Calculated properties

Crystal, System, Functional, Remark, Result, observed
a-InGaZnO4 at a low density of 4.75 g/cm³, "Ga atom (neighbours O at 1.83, 1.86 and 1.89 Å; H at 1.54 Å; nearest metal Ga at 3.06 Å; 1.54 Å from the defect) at interstitial H (charge -1; as H on metal; nearest metals Ga at 1.5 Å and In at 3.3 Å)", HSE06 ΔSCF on r2SCAN geometries, "not checked against measurements; a learned potential made the glass; usually not the lowest form at this charge; without the cell's charged background, about 0.2 eV higher per unit of positive charge", Ga 2p binding energy relative to the average for gallium in the defect-free film -0.17 eV, -
wurtzite AlN with Dy on 16.7% of the cation sites, "stress-free, one quasi-random Al40Dy8N48 cell", GGA-PBEsol, -, basal-plane static dielectric constant at fixed strain 9.64; static k value along c at fixed strain 11.93, -
rutile-phase TiO2 with 3 substitutional Sn on the Ti sublattice per 8-formula-unit supercell, "one fully relaxed SQS cell, Imm2, axes of the ideal rutile cell, a ≤ b", r2SCAN+rVV10, not checked against measurements; functionals give different space groups, "a 4.656 Å; lattice parameter b 4.656 Å; cell length c 3.045 Å; volume per f.u. 33.01 Å^3; largest deviation of α, β or γ from 90° 0.3 deg", -
an isolated pair of neutral V and Zr atoms, "lowest electronic state found, relative to the separate atoms", scalar-relativistic PBE0, not checked against measurements, potential energy of interaction with the atoms 0.25 Å apart 9555.8 eV; potential energy of interaction with the atoms 0.3 Å apart 6340.8 eV; potential energy of interaction with the atoms 0.35 Å apart 4275.4 eV; potential energy of interaction with the atoms 0.4 Å apart 2947.3 eV; potential energy of interaction with the atoms 0.45 Å apart 2112.3 eV; potential energy of interaction with the atoms 0.5 Å apart 1552.9 eV, -
FeCl2(10-14) surface, "reaction Fe(PMe3)2* + 2 Cl* → Fe vacancy + FeCl2(PMe3)2(g) at a top Fe atom (originally bonded to 5 Cl), surface area of 1.50 nm² per cell", HSE06-D3(BJ)//r2SCAN+rVV10, not checked against measurements; includes a rearrangement of the surface; the vacancy's form may be peculiar to r2SCAN+rVV10, etch product desorption energy 3.13 eV, -
gaseous Ga(MeCp), name: (methylcyclopentadienyl)gallium, ωB97M-V without VV10//ωB97X-D3(BJ), not checked against measurements, mean static electronic polarisability 14.9 Å^3, -
the gas-phase dissociative electron attachment e⁻ + SiMe2Br2 → SiMe2Br + Br⁻, -, r2SCAN-D4//ωB97X-D3(BJ), not checked against measurements, thermodynamic threshold (T = 0 K) 0.74 eV, -
breakdown of NH2NH already adsorbed on molybdenum (321) into NH2* and NH*, -, harmonic transition-state theory on optB88-vdW//rev-vdW-DF2, the same calculation in rev-vdW-DF2 missed its lab check on barriers, "log10 k_fwd (s⁻¹) at 200 °C 9.8; log10 k_fwd (s⁻¹) at 300 °C 10.5; log10 k_fwd (s⁻¹) at 400 °C 11.0; lg(k_rev/s⁻¹) at 300 °C, site-normalised, unit coverages -15.0", -
adsorbate-free Ru (0001) facet, "C atom (in C2H6Ga; bonded to 3 H and Ga; one of 2 alike) of the adsorbed product of the step GaMe3 → GaMe2* + Me*, 0.99 nm⁻² coverage", RPBE ΔSCF on r2SCAN+rVV10 geometries, not checked against measurements; the product may have lower forms, "C 1s core-level shift relative to C bonded to 3 H and Ga in gas-phase GaMe3, with the work function of the adsorbate-free surface added -1.57 eV", -
a 4-atom Cu cluster on bare rutile TiO2(110), "lowest form found, unreacted with the surface", HSE06+D3(BJ)//r2SCAN+rVV10, the same calculation in r2SCAN+rVV10 missed its lab check; depends on the slab's thickness, "per-atom atomization energy of the supported cluster, to free atoms and the bare surface 2.24 eV; fragmentation energy, N → 2 + 2 atoms, both fragments adsorbed 0.35 eV", -
gaseous InH2Cl, name: chlorodihydridoindium, ωB97M-V//ωB97X-D3(BJ), not checked against measurements, vertical ionization potential 10.73 eV; adiabatic ionization energy 10.23 eV; vertical EA 0.38 eV; adiabatic electron affinity (EA_a) 1.04 eV; anion vertical electron detachment energy (VEDE) 1.94 eV, -
polar Pca2_1 Hf0.5Zr0.5O2(111) slab between the (0001) faces of two ruthenium electrodes shorted together, "6 cation planes thick, ordered alloy, hcp Ru strained to fit the film, abrupt single-domain model, polarization counted from cubic fluorite, with 1/2 H added for each outermost cation at its top interface, polarized toward the top interface, planes counted from the interface that the polarization points away from", r2SCAN+rVV10, not checked against measurements, DOS at the Fermi level in cation layer 1 0.089 per eV per cation; DOS at the Fermi level in cation layer 2 0.0052 per eV per cation; DOS at the Fermi level in cation layer 3 0.00026 per eV per cation; DOS at the Fermi level in cation layer 4 0.00019 per eV per cation; DOS at the Fermi level in cation layer 5 0.0046 per eV per cation; DOS at the Fermi level in cation layer 6 0.075 per eV per cation, -
"surface reaction SiHI3_ads → SiHI2_ads + I_ads on CoSi(100), Co/Si termination", -, rev-vdW-DF2, "this method missed its lab check; the barrier may be too low, as DFT didn't follow the whole path; it probably has a faster way to split", ETS relative to the gas-phase reactant -2.59 eV, -
"EtSH adsorbed on bare Ge(100), with buckled dimers (p(2×2))", "adsorbed without dissociation, 0.78/nm²", r2SCAN+rVV10, -, length of the shortest adsorbate-to-surface S-Ge bond 2.45 Å; maximum change in S–H bond length upon adsorption 0.015 Å, -
bilayer of α-In2Se3-type In2S3 (fourfold side down) midway between AbBcA BcCaB and AbBcA CaAbC stacking, "stacking notation starts at the bottom, capitals mark anions", optB86b-vdW, "not checked against measurements; rough, as the gap is nearly or fully closed; a layer's own planes slip at some shifts, so it may keep its form only by symmetry", ΔV (top vacuum − bottom vacuum) -2593.7 mV, -
non-crystalline In–Ga–Zn oxide with [In]:[Ga]:[Zn] = 1:3:2, "Ga atom (neighbours O at 1.80, 1.84, 1.86 and 1.87 Å; nearest metal Zn at 2.92 Å; 2.35 Å from the defect) at interstitial H (charge +1; as a hydroxyl; nearest metals Ga at 2.3 Å, Zn at 2.7 Å, In at 2.7 Å, Ga at 2.9 Å and In at 2.9 Å)", r²SCAN, "not checked against measurements; a learned potential made the glass; without the cell's charged background, about 0.2 eV higher per unit of positive charge; with the core hole its sign may differ", "initial-state Ga 1s binding energy relative to the average for gallium in the defect-free film 0.31 eV; Ga 1s binding energy shift in the initial-state approximation, relative to the same atom without the defect 0.25 eV", -
hydroxylated α-Al2O3(0001) slab bearing 15.3 bridging OH per square nanometer of surface, "band of the C-C stretch of CH bonded to two C (mixed with the antisymmetric deformation of CH3 bonded to C; the lower in wavenumber of 2 such; one mode per cell) at the reacting site after the step O-H* + Hf(MeCp)2Me(OMe) → O-Hf(MeCp)2(OMe)* + CH4, in-plane cell area of 1.4 nm²", GGA-PBEsol, the product may have lower forms, bond length averaged over the stretching bonds 1.398 Å, -
MoSe2/In2S3 heterobilayer with polar α-In2Se3-type In2S3, "(2×2)/(√3×√3)R30° supercell, polar layer strained to match, polarization pointing away from MoSe2 on its octahedral side", HSE06 on r2SCAN+rVV10 geometries, not checked against measurements, VB offset (positive when the MoSe2 edge lies above the polar layer's) 1.859 eV; valence band maximum of MoSe2 relative to the vacuum level below the polar layer -4.127 eV; energy of the MoSe2 conduction band minimum minus that of the polar layer 1.593 eV; MoSe2 CBM referenced to the vacuum level on the polar-layer side -2.194 eV, -
"freestanding HfO2 membrane with (001) faces and 6 cation layers, derived from the monoclinic P21/c polymorph", 2 HCl adsorbed on each surface per 26 Å² cell, r2SCAN+rVV10, not checked against measurements; sensitive to the arrangement of H; the k-mesh can miss a band edge, mean IE of the two faces 8.11 eV; average electron affinity (EA) of the top and bottom surfaces 4.31 eV; theoretical bandgap energy (counting any surface states) 3.80 eV, -
"SiO2(101) (α-cristobalite, single SiOH: 4.9 nm⁻²)", "N atom (in C16H42N4Zr; bonded to H, 2 C and Zr) of reacted Zr(NEt2)4 (turned into C16H42N4Zr (with H2 from the slab, on O)), 0.61 nm⁻² coverage", r2SCAN+rVV10, other products may be lower, d(N–H) 1.02 Å; smallest bond length d(N–C) 1.49 Å; largest bonded N–C distance 1.50 Å; d(N–Zr) 2.41 Å; height relative to the topmost heavy atom of the surface before adsorption 2.0 Å, -
gas-phase reaction Si(OCH3)3(CH2CH2CH3) + C6H5OH → Si(OCH3)2(OC6H5)(CH2CH2CH3) + CH3OH, "second reactant: a molecular model of a phenolic hydroxyl; surface modeled: an oxidised carbon mask, or a resist", r2SCAN-D4//ωB97X-D3(BJ), not checked against measurements, enthalpic barrier at 298 K from infinitely separated reactants along the singlet reaction path 79.5 kJ mol⁻¹, -
rock salt AlN with Ca on 8.33% of the cation sites and V on 4.17% of the cation sites, "stress-free, one quasi-random Al42Ca4V2N48 cell", r²SCAN, not checked against measurements, lattice constant a 4.128 Å, -
bare (110) face of tungsten, "reaction CoCp(CO)2 → C7H4CoO2* + H* (by C-H scission; CoCp(CO)2 = dicarbonyl(cyclopentadienyl)cobalt), A = 1.13 nm² per cell", RPBE//r2SCAN+rVV10, r2SCAN+rVV10 missed its lab check on barriers; the adsorbed molecule has a nearly broken bond, activation barrier relative to the adsorbed state 0.76 eV, -
H elimination from cyclo[CH2CH2CH2CH2CH]* to give cyclo[CH2CH2CH2CHCH]* + H* on the Si-terminated (011) face of RhSi in the MnP structure (b < a < c), -, r2SCAN+rVV10//rev-vdW-DF2, not checked against measurements, reaction energy for separately adsorbed reactants and products 0.54 eV, -
hydrogenated amorphous silicon carbon nitride (SiCN:H) with 39 at.% H (model composition Si36N22C28H54), "reaction Si-CH3 + H2 → Si-H + CH4 of one molecule with one Si-CH3 bond, minimum encountered when sampling such bonds", rev-vdW-DF2 on r2SCAN+rVV10 geometries, the same calculation in r2SCAN+rVV10 missed its lab check on reaction energies; the glass is a bond-switching model, "ΔE_rxn (vs. free molecule + empty glass, by-product removed to the gas phase, negative = favourable) -0.63 eV", -
adsorbate-free Ge(001)-(2×1), "reaction N (adatom) + Ge (top layer) → N (top layer) + Ge (adatom) (incorporation of an adatom), A = 2.56 nm² per surface cell", rev-vdW-DF2//r2SCAN+rVV10, not checked against measurements; includes a rearrangement of the surface, incorporation energy (negative if favourable) -0.08 eV, -
gaseous Ge(nBu)Cl3, -, PBE0-D3(BJ), -, Ge-C bond length (central atom to ligand) 1.929 Å; Ge-Cl bond length (central atom to ligand) 2.138 Å; central Ge atomic charge from intrinsic atomic orbitals 1.04 e; net Bader charge on the Ge center 1.84 e, -
c-silicon, "ruthenium in an interstitial position (Ru_i), charge +1, spin 1/2, about D2d symmetry, nucleus: Si with 4 Si at 2.35 to 2.38 Å and 1 Ru at 2.77 Å, 2.77 Å from the atom with the most spin, mean of 2 alike", HSE, "rough, as it's sensitive to the k-mesh; the isotropic part lacks core polarization", isotropic part of the ²⁹Si hyperfine tensor -6.44 MHz; b(²⁹Si) (A∥ = a + 2b) -1.55 MHz, -
amorphous gallium zinc oxide with an atomic Ga:Zn ratio of 1:2, "O atom (neighbours Ga at 1.79 Å (which has 3 O), Zn at 1.94 Å (4 O), Zn at 1.96 Å (4 O); 3.13 Å from the defect) at an O vacancy (charge +1; the missing O was bonded to 1 Ga and 2 Zn; nearest metals Ga at 1.9 Å, Zn at 2.2 Å, Zn at 2.3 Å, Zn at 3.3 Å and Zn at 3.4 Å)", LAK on r2SCAN geometries, not checked against measurements; a learned potential made the glass; this form is never the stable one in HSE06, ¹⁷O isotropic hfcc -43.2 MHz; ¹⁷O hyperfine principal value (smallest in magnitude) -33.7 MHz; ¹⁷O hyperfine principal value (intermediate in magnitude) -34.2 MHz; ¹⁷O hyperfine coupling Azz (largest-magnitude principal value) -61.7 MHz, -
non-crystalline In–Ga–Zn oxide with [In]:[Ga]:[Zn] = 2:3:1, "In atom (bonded to 5 O at 2.05 to 2.22 Å), quenched, defect-free, sample ID 2", r2SCAN with semicore states, "such values missed their lab check, which had only other elements; a learned potential made the glass", ¹¹⁵In C_Q 254 MHz, -
gas-phase dissociative ionization e⁻ + SiF(OEt) → SiF⁺ + OEt + 2 e⁻, -, r2SCAN-D4//ωB97X-D3(BJ), not checked against measurements; a structure keeps a stray imaginary mode, thermodynamic threshold (T = 0 K) 12.28 eV, -
rock-salt hafnium nitride, -, rev-vdW-DF2, -, atomic volume 11.6 Å3/atom, volume = 11.53 Å³/atom (diffraction)